Lattice constant a, by material and method

Re7B3 (P63mc). Calculations give 7.503 Å with r2SCAN meta-GGA and 7.486 Å with DFT (PBEsol). In the lab it is 7.537 Å (synchrotron powder XRD).

K4CdP2 (R-3m). Calculations give 5.723 Å with DFT (PBE), 5.512 Å with DFT-LDA and 5.682 Å with r2SCAN meta-GGA. Measurements give 5.681 Å (single crystal, single-crystal X-ray diffraction).

AuCu3-type NdPt3. Calculations give 4.104 Å with DFT (PBEsol). Experiment gives 4.059 Å (diffraction).

RbZn2BO3Cl2 (R32). Calculations give 4.972 Å with r2SCAN meta-GGA and 4.978 Å with HSE06 hybrid DFT. In the lab it is 4.961 Å (single crystal, 293 K, single-crystal X-ray diffraction).

tetragonal BaC2. Calculations give 4.258 Å with DFT-LDA, 4.377 Å with HSE06 hybrid DFT and 4.393 Å with DFT (PBE). Experiment gives 4.41 Å (CaC2 type), 4.4 Å (CaC2 type) and 4.39 Å (tetragonal CaC2 type).

Nb3Ni (Pm-3m). Calculations give 3.988 Å with DFT (PBEsol). In the lab it is 4.11 Å (L1_2, metastable phase).

half-Heusler MnPtSn. Calculations give 6.119 Å with DFT (PBEsol), 6.045 Å with DFT-LDA and 6.209 Å with r2SCAN meta-GGA. Experiment gives 6.264 Å (polycrystal), 6.263 Å (diffraction) and 6.25 Å (cubic half-Heusler, 300 K, powder XRD).

LiAlO2 (I41/amd). Calculations give 3.91 Å with DFT (PBE), 3.861 Å with HSE06 hybrid DFT and 3.862 Å with r2SCAN meta-GGA. Experiment gives 3.887 Å (δ) and 3.887 Å (powder, diffraction).

Sc5Ge3 (P63/mcm). Calculations give 7.928 Å with optB88-vdW, 7.937 Å with r2SCAN meta-GGA and 7.967 Å with DFT (PBE). In the lab it is 7.939 Å (Mn5Si3 type, x-ray diffraction) and 7.94 Å (hexagonal).

Be17Hf2 (R-3m). Calculations give 7.467 Å with r2SCAN meta-GGA. In the lab it is 7.499 Å (Th2Zn17 type) and 7.494 Å (Nb2Be17 type).

bilayer iridate Sr3Ir2O7 (I4/mmm). Calculations give 3.922 Å with DFT (PBEsol). Measurements give 3.896 Å (tetragonal, earlier tetragonal refinement) and 3.897 Å (tetragonal Ruddlesden-Popper n=2, single crystal, 300 K, single-crystal x-ray diffraction).

RbScS2 (R-3m). Calculations give 3.85 Å with HSE06 hybrid DFT and 3.807 Å with DFT (PBEsol). Experiment gives 3.83 Å (293 K, diffraction).